Calculated properties

Compound & Space group & Case & measured & Theory & Remark & Formation energy [eV per atom] \\
\hline
Re$_{1-x}$Hf$_{x}$ (x = 0.25) & No. 194 & random solid solution & - & DFT (r2SCAN) & The cell didn't keep the structure that is given, since the atoms of one kind of site moved 0.42 Å together, its atoms lie 0.40 Å (rms) from their sites and it was strained by 11%, so its values are those of a distorted form & -0.02 \\
Mo$_{3}$SCl$_{7}$ & No. 156 & - & - & r2SCAN+U+rVV10 & - & -1.20 \\
CrVO4-type indium vanadate & - & - & - & DFT (r2SCAN) & - & -2.28 \\
YV0.25Fe0.75O3 & Pnma & random alloy & - & r2SCAN+U & - & -2.97 \\
ScInGe$_{2}$O$_{7}$ & No. 12 & random solid solution & - & DFT (r2SCAN) & - & -2.30 \\
LuGa$_{2}$ & No. 74 & - & - & DFT (r2SCAN) & - & -0.63 \\
CaSnP$_{4}$O$_{12}$ & No. 15 & - & - & DFT (r2SCAN) & - & -2.37 \\
TlTeF$_{5}$ & No. 62 & - & - & r2SCAN+rVV10 & - & -2.25 \\
Mg3CoCl8 & R-3m & - & - & r2SCAN+U+rVV10 & - & -1.88 \\
Tl$_{2}$Cu(SeO$_{4}$)$_{2}$·6H$_{2}$O Tutton's salt & - & - & - & DFT (r2SCAN) & - & -0.96 \\
minyulite (KAl$_{2}$(PO$_{4}$)$_{2}$(OH)·4H$_{2}$O) & - & - & - & r2SCAN+rVV10 & - & -2.00 \\
lead zirconate & No. 38 & - & - & DFT (r2SCAN) & - & -2.70 \\
AsTeBr & No. 156 & - & - & r2SCAN+rVV10 & - & -0.25 \\
Cu$_{3}$Co(PO$_{4}$)$_{4}$ & No. 6 & - & - & DFT (r2SCAN) & - & -1.63 \\
(Sr$_{x}$Ca$_{1-x}$)$_{2}$CuO$_{3}$ (x = 0.35) & No. 71 & random solid solution & - & DFT (r2SCAN) & - & -2.37 \\
NiTeS & No. 156 & - & - & r2SCAN+rVV10 & - & -0.28 \\
C$_{8}$H$_{8}$O$_{2}$ & No. 14 & - & - & r2SCAN+rVV10 & - & -0.26 \\
ZrTiTe4 & P2/m & - & - & r2SCAN+rVV10 & - & -0.93 \\
Ca2CrNbO6 & P21/c & - & - & r2SCAN+U & - & -3.13 \\
boehmite (aluminum oxyhydroxide) & No. 36 & - & formation enthalpy -996.1 kJ/mol (calorimetry) & r2SCAN+rVV10 & - & -2.54 \\
Zr2.625Rh0.375N4 & Pnma & random alloy & - & DFT (r2SCAN) & - & -1.45 \\
RbSb$_{2}$Po$_{4}$ & No. 2 & - & - & r2SCAN+rVV10 & - & -0.28 \\
A-site-ordered perovskite calcium copper titanate & - & - & - & DFT (r2SCAN) & - & -2.58 \\
iodyl disulfate & No. 14 & - & - & r2SCAN+rVV10 & - & -0.81 \\